Computed values

At the r²SCAN+U level, ScV2O6 in Cm shows a shear modulus of 36 GPa and a Young's modulus of 99 GPa.
At the HSE06 level, Sc₂MoO₆ in P321, #150 shows a calculated band gap of 3.68 eV.
At the HSE06 level, Cu₂CdSiSeS₃ in Cm, #8 shows a formation energy of -0.62 eV per atom.
According to r²SCANh, BaCuS₃ in P2₁, #4 has a density of 4.04 g/cm³ and an energy above competing phases of 74 meV/atom.
According to r²SCAN+rVV10, hR24-WB3 in R-3m has a volume of 9.1 Å³ per atom.
At the r2SCAN level, Mo15Se19 in P63/m shows a magnetic moment of 0.00 μB per atom.
At the r2SCAN level, Sc₃RuC₄ in Immm, #71 shows a formation energy of -0.59 eV per atom.
At the HSE06 level, Pr₂ScNbO₇ in Imma, #74 (remark: 4f moments left out) shows a magnetic moment of 0.00 μB per atom.
According to r2SCAN, Pd₅Ag₂Bi in I4/mmm, #139 has a volume of 16.7 Å³ per atom.
According to r2SCAN, Ca₃PI₃ in I4₁32, #214 has a formation energy of -1.76 eV per atom.
At the r²SCAN+rVV10 level, ZnIn3AsSe4 in P1 shows a density of 5.41 g/cm³, an energy above competing phases of 5 meV/atom and a cohesive energy of 3.25 eV/atom.
According to r2SCAN, a dilute Os solute in Mo5C2 in C2/c has a heat of solution of Os of 0.24 eV, a heat of solution of Os at saturation of 0.30 eV and a change of volume by one atom of Os of -1.7 Å³.
According to r2SCAN, TaSn(100) surface in P2₁3, #198 has a surface energy of 1.42 J/m².
At the r2SCAN level, Sc₄GaTe₃(101̄) surface in P2/c, #13 shows a surface energy of 0.55 J/m².
At the HSE06 level, TbTaO4 in C2/c (remark: 4f levels left out) shows a calculated least direct gap of 5.91 eV. As measured, it has a band gap of 4.0 eV (optical transmittance).
At the r²SCAN+rVV10 level, Hf₆BeSb₂ in P6̄2m, #189 shows a density of 12.11 g/cm³, an energy above competing phases of -78 meV/atom, a cohesive energy of 6.03 eV/atom and a states at Fermi level of 0.35 per eV per atom.
At the r²SCAN+rVV10 level, Hf₄C₃Sb in P6₃/mmc, #194 shows a shear modulus of 117 GPa and a Young's modulus of 293 GPa.
According to r2SCAN, LiInW₂O₈ in C2/c, #15 has a density of 7.41 g/cm³, an energy above competing phases of -37 meV/atom and a cohesive energy of 5.84 eV/atom. In the lab, LiInW2O8 (C2/c) shows a density of 7.31 g/cm³ (single crystal).
According to HSE06, GaBO₃ in P3₁21, #152 has a magnetic moment of 0.00 μB per atom.
At the r2SCAN level, MgPdAl(101̄3) surface in P6₃/mmc, #194 shows a work function of 3.95 eV.
At the r2SCAN level, Y₄Se₃S₂(001) surface in C2/m, #12 shows a work function of 3.45 eV.
At the r²SCAN+rVV10 level, CuAl2-type Ta₂Ni in I4/mcm, #140 shows a volume of 15.3 Å³ per atom. In the lab, Ta2Ni (I4/mcm) shows a volume of 15.55 Å³/atom (diffraction).
At the r2SCAN level, Zr₃Pd in Cmcm, #63 shows a volume of 21.2 Å³ per atom.
According to HSE06, In₂GeTe in P4̄m2, #115 has a calculated band gap of 0.50 eV.
At the DD-RSH-CAM, as a correction to r²SCAN+rVV10 level, MgSnF₄(100) surface in C2, #5 shows an electron affinity by DD-RSH-CAM of 1.53 eV and an ionisation energy by DD-RSH-CAM at the most stable face of 7.71 eV.
According to HSE06, GaTaO₄ in C2/m, #12 has a calculated least direct gap of 6.10 eV and a calculated band gap with spin-orbit coupling of 5.80 eV. Experiment gives GaTaO4 (P2/c) a band gap of 4.61 eV (powder, diffuse reflectance).
According to r2SCAN, Tb₆Ni₂Ga in Immm, #71 (remark: 4f levels left out) has a calculated band gap of 0.00 eV.
At the r2SCAN level, Ta₃NbC₄(201) surface in Cmmm, #65 shows an adsorption energy of whole H2 in r2SCAN of -0.11 eV.
According to r²SCAN+rVV10, PtGe₂ in Pnnm, #58 has a density of 10.77 g/cm³, an energy above competing phases of 10 meV/atom, a cohesive energy of 5.08 eV/atom and a states at Fermi level of 0.33 per eV per atom.
At the r²SCAN+rVV10 level, Ho₂RhCu in P2₁/m, #11 shows a plasma frequency along a of 3.48 eV, a plasma frequency along b of 4.82 eV, a plasma frequency along c of 4.26 eV and a highest plasma frequency of any direction of 4.82 eV.
At the r2SCAN level, YMnAl(101) surface in Imma, #74 shows a surface energy of 1.48 J/m².
At the r²SCAN, against HSE06's band edges level, Cu_Ga in Ga₃AlP₄ in I4̄2m, #121 shows a defect's deepest level, from the nearer band edge of 1.07 eV.